Simulation summary

Crystal, Space group, Method, Result, lab value
monoclinic AgC12N2H8Cl, No. 5, r2SCAN+rVV10, "electron occupation of the 4d subshell per silver atom 9.9; silver 4d band centre (filled states only, valence band top at zero) -2.26 eV; electron occupation of the 2p subshell per carbon atom 2.6; carbon 2p band centre (filled states only, valence band top at zero) -5.84 eV; electron occupation of the 2p subshell per nitrogen atom 3.3; nitrogen 2p band centre (filled states only, valence band top at zero) -4.90 eV", -
Ca3SbN, Pm-3m, r²SCAN, V/N 23 A^3/atom, volume 22.87 Å³/atom (diffraction)
tetragonal FeGe4La2Zn2, No. 139, r²SCAN, shortest Fe–Ge distance 2.53 Å; shortest Fe–Zn distance 2.59 Å; shortest La–Ge distance 3.18 Å, -
orthorhombic Ir3Ru5, No. 25, r²SCAN, unscreened plasma frequency 7.34 eV; Fermi velocity v_F (rms) 6.03 ×10⁵ m/s; interconnect figure of merit ρλ 5.83 ×10⁻¹⁶ Ω m²; lowest free-carrier plasma energy 6.86 eV; maximum plasma frequency 7.99 eV; ρλ along the most favorable axis 5.09 ×10⁻¹⁶ Ω m², -
Ca2Au3ZnAl4, P-4m2, r²SCAN, calcium 3d density of states at the Fermi energy per eV per calcium atom 0.44; gold 5d density of states at the Fermi energy per eV per gold atom 0.090; zinc 3d density of states at the Fermi energy per eV per zinc atom 0.013; aluminum 3p density of states at the Fermi energy per eV per aluminum atom 0.51, -
orthorhombic Ba2I2O, No. 72, HSE, calculated energy band gap 4.0 eV, -
Sr2CaMoO6, C2/m, r2SCAN shifted to the HSE06 gap, direct absorption onset at α = 1 μm⁻¹ 4.00 eV; calculated optical absorption onset relative to E_g 0.32 eV; direct absorption onset at α = 10 μm⁻¹ 4.15 eV; direct optical absorption coefficient α at λ = 589 nm 0.00 per μm; limiting efficiency of a 0.5-micrometre-thick solar cell based on the direct absorption spectrum 0.1 %, -
rhombohedral Rh8SnY3, No. 160, r²SCAN, electronic density of states at the Fermi level N(E_F) 0.71 per eV per atom, -
rhombohedral CaMgSe2, No. 166, r²SCAN, avg. Bader charge (Ca) 1.49 e; avg. Bader charge (Mg) 1.69 e; avg. Bader charge (Se) -1.59 e, -
orthorhombic Ba3Ga2Zn9, No. 71, r²SCAN, average volume of barium atoms by Bader partitioning 28.8 Å³; average volume of zinc atoms by Bader partitioning 22.5 Å³; average volume of gallium atoms by Bader partitioning 20.7 Å³, -
Fr2SnPo3, C2/m, r2SCAN+rVV10, EFG tensor eigenvalue V_zz for Sn -10.3 ×10²¹ V/m²; η_Q(Sn) 0.72, -
tetragonal AgCIrSr2, No. 123, r²SCAN, unscreened plasma frequency 4.22 eV; Fermi velocity v_F (rms) 6.83 ×10⁵ m/s; interconnect figure of merit ρλ 19.8 ×10⁻¹⁶ Ω m²; lowest free-carrier plasma energy 2.10 eV; maximum plasma frequency 6.68 eV; ρλ along the most favorable axis 8.17 ×10⁻¹⁶ Ω m², -
monoclinic Cu3F12K2Tl, No. 12, r²SCAN, V/N 15 A^3/atom, -
hexagonal Al5Ca4, No. 194, r²SCAN, calcium 3d density of states at the Fermi energy per eV per calcium atom 0.51; aluminum 3p density of states at the Fermi energy per eV per aluminum atom 0.30, -
tetragonal AlMg30O32V, No. 123, HSE, size of the largest magnetic moment inside any vanadium atomic sphere 2.57 Bohr magnetons, -
monoclinic Al2GeH2O6, No. 15, r2SCAN shifted to the HSE06 gap, "refractive index (589 nm, 8° from c) 1.68; refractive index at 589 nm for light polarized along b 1.69; index of refraction at 589 nm approximately perpendicular to the bc-plane 1.71", -